First-principles data

## FeCo5Al4 in P4/mmm
Meep, on r²SCAN results
dense-line contrast of the mask: 97.6 %
two-pitch best-focus delta of the mask: 5.7 nm

## (211) InPd<sub>2</sub>Zr surface in Fm-3m
r2SCAN meta-GGA results
E<sub>vac</sub> − E<sub>F</sub>: 3.9 eV

## GeMg<sub>2</sub>N<sub>4</sub>Si in Pc
r2SCAN meta-GGA results
net spin moment: 0.0 μB per atom

## Tl3NbSe4 in I-43m
r²SCAN+rVV10 results
compression modulus: 26 GPa

## O<sub>9</sub>Sc<sub>4</sub>Sr<sub>3</sub> in R3
r2SCAN meta-GGA results
shear modulus G: 63 GPa
modulus of elasticity in tension: 163 GPa

## AsNaS<sub>2</sub> in P2<sub>1</sub>/c
HSE06 hybrid DFT results
calculated min. direct gap: 2.14 eV
experiment: band gap 2.23 eV

## Ca<sub>3</sub>MoO<sub>6</sub> in Cmc2<sub>1</sub>
HSE06 hybrid DFT results
calculated min. direct gap: 2.88 eV
calculated band gap including spin-orbit coupling: 2.83 eV

## BCa<sub>3</sub>N<sub>3</sub> in P4/mmm
HSE06 hybrid DFT results
calculated min. direct gap: 1.34 eV

## (120) Ga<sub>2</sub>Mg<sub>2</sub>N<sub>4</sub>Sr surface in P4/m
r2SCAN meta-GGA results
remark: may be polar
surface energy γ: 1.4 J/m2

## ErRu2IrB2 in Cmmm
r2SCAN meta-GGA results
compression modulus: 250 GPa

## NiSe<sub>4</sub>V<sub>2</sub> in C2/m
r²SCAN+rVV10 results
plasma frequency along the a axis: 0.34 eV
plasma frequency along the b axis: 0.31 eV
plasma energy along the c direction: 0.40 eV
ω<sub>p</sub> (maximum over directions): 0.41 eV

## Hf6C in P-31m
r2SCAN meta-GGA results
volumetric mass density: 12.75 g/cm³
E<sub>hull</sub> (compound itself excluded from the hull): 52 meV atom⁻¹
DOS at the Fermi level: 0.53 per eV per atom

## Ag2Se3 in Fdd2, (010) surface
r²SCAN+rVV10 results
ionization potential (IP): 4.8 eV

## BCe<sub>2</sub>Pt<sub>8</sub> in Amm2
r2SCAN meta-GGA results
enthalpy of formation: -0.9 eV atom⁻¹

## Ti3C2As in P63/mmc
r2SCAN meta-GGA results
atomic volume: 12 Å3/atom

## Tl2HfSeS2 in P21/m, (10-3) surface
r²SCAN+rVV10 results
surface energy γ: 0.3 J/m2

## Ba<sub>3</sub>HfNb<sub>4</sub>O<sub>15</sub> in P4bm
r²SCANh, of the electrons alone, at long wavelengths results
n<sub>max</sub> − n<sub>min</sub>: 0.048
index of refraction (n): 2.156

## Al<sub>4</sub>CdO<sub>7</sub> in C2/c
HSE06 hybrid DFT results
calculated min. direct gap: 4.92 eV
volumetric mass density: 3.78 g/cm³
E<sub>hull</sub> (compound itself excluded from the hull): -3 meV atom⁻¹

## Ag<sub>2</sub>GeMgS<sub>4</sub> in I-4
r2SCAN meta-GGA results
atomic volume: 22 Å3/atom

## In<sub>4</sub>Li<sub>3</sub>Y in R-3m
r²SCAN+rVV10 results
intermediate principal plasma energy normalized to the largest: 1
solar absorptance of a flat surface: 31 %
LSPR quality factor −ε′/ε″ (λ = 300 nm): 0.83

## PrGaO3 in Pnma, (001) surface
r2SCAN meta-GGA results
surface energy γ: 1.5 J/m2

## Ge2TeS in P21/m, (100) surface
r²SCAN+rVV10 results
remark: perhaps lowered by a distortion
surface energy γ: 0.3 J/m2

## Mg<sub>2</sub>Na<sub>2</sub>O<sub>13</sub>Si<sub>5</sub> in C2/m
r2SCAN meta-GGA results
net spin moment: 0.0 μB per atom

## PbSe<sub>2</sub>Ta in P-6m2
r2SCAN meta-GGA results
volumetric mass density: 9.68 g/cm³
E<sub>hull</sub> (compound itself excluded from the hull): 73 meV atom⁻¹
E<sub>coh</sub>: 4.65 eV atom⁻¹
DOS at the Fermi level: 0.38 per eV per atom